First-principles data

CaC<sub>2</sub> (space group I4/mmm) was studied in r2SCAN+D3, where its lattice constant a equals 3.842 Å and its lattice constant c equals 6.375 Å. Experimentally, CaC2 (I4/mmm) has a = 3.88, c = 6.38 Å (C11).
Heusler Ru<sub>2</sub>MnGa was studied in revPBE, where its lattice constant a equals 6.017 Å. Experimentally, Ru2MnGa (Fm-3m) has a = 5.992 Å (L21, 298 K).
Within PBE, CaTe2O5 (space group P21/c) is found to have a lattice constant a of 9.673 Å, a lattice constant b of 5.878 Å, a lattice constant c of 11.195 Å and a cell angle β of 114.08 degrees.
Within r2SCAN0, C14 CaMg<sub>2</sub> is found to have a lattice constant a of 6.210 Å and a lattice constant c of 10.252 Å. Measurements on it find a = 6.23 Å (hP12).
Heusler Co<sub>2</sub>TiGa was studied in HSE06, where its lattice constant a equals 5.885 Å. As measured, it has a = 5.85 Å (Heusler).
ceria (CeO<sub>2</sub>) (space group Fm-3m) was studied in rev-vdW-DF2, where its lattice constant a equals 5.443 Å. Measurements on CeO2 (Fm-3m) find a = 5.413 Å (fluorite, powder, XRD).
calcite CaCO<sub>3</sub> was studied in LAK, where its lattice constant a equals 5.010 Å and its lattice constant c equals 16.973 Å. Experimentally, it has a = 4.987, c = 17.051 Å (diffraction).
Within revPBE+D3, pyrite-type NiS<sub>2</sub> (remark: D3 may have made this false) is found to have a lattice constant a of 5.528 Å. When NiS2 (Pa-3) is measured, a = 5.677 Å (pyrite).
TmIn<sub>3</sub> (space group Pm-3m) was studied in optB86b-vdW, where its lattice constant a equals 4.572 Å. As measured, it has a = 4.561 Å (diffraction).
Within vdW-DF-cx, Zr<sub>2</sub>Co (space group I4/mcm) is found to have a lattice constant a of 6.263 Å and a lattice constant c of 5.424 Å. When Zr2Co (I4/mcm) is measured, a = 6.367, c = 5.513 Å (CuAl2 type).
Within r2SCAN, L12 YPt<sub>3</sub> (space group Pm-3m) is found to have a lattice constant a of 4.100 Å. Experiment gives YPt3 (Pm-3m) a = 4.075 Å (ordered Cu3Au type).
Within HSE06, YCrO4 (space group I41/amd) is found to have a lattice constant a of 7.112 Å and a lattice constant c of 6.216 Å. Experimentally, YCrO4 (I41/amd) has a = 7.112, c = 6.251 Å (diffraction).
Within r2SCAN-L, Cs<sub>2</sub>Hg<sub>6</sub>S<sub>7</sub> (space group P4<sub>2</sub>nm) is found to have a lattice constant a of 14.200 Å and a lattice constant c of 4.224 Å. When it is measured, a = 14.063, c = 4.189 Å (tetragonal, 215 K).
Within vdW-DF2, Yb (space group Fm-3m) is found to have a lattice constant a of 5.273 Å. Experiment gives Yb (Fm-3m) a = 5.46 Å (fcc, 298 K).
Within vdW-DF2, NaV<sub>2</sub>O<sub>4</sub> (space group C2/c) is found to have a lattice constant a of 11.830 Å, a lattice constant b of 5.900 Å, a lattice constant c of 5.164 Å and a cell angle β of 105.96 degrees.
Within vdW-DF3-opt2, cubic perovskite CsCaCl3 (space group Pm-3m) is found to have a lattice constant a of 5.350 Å. In the lab, it shows a = 5.399 Å (cubic perovskite, 260 K, neutron powder diffraction).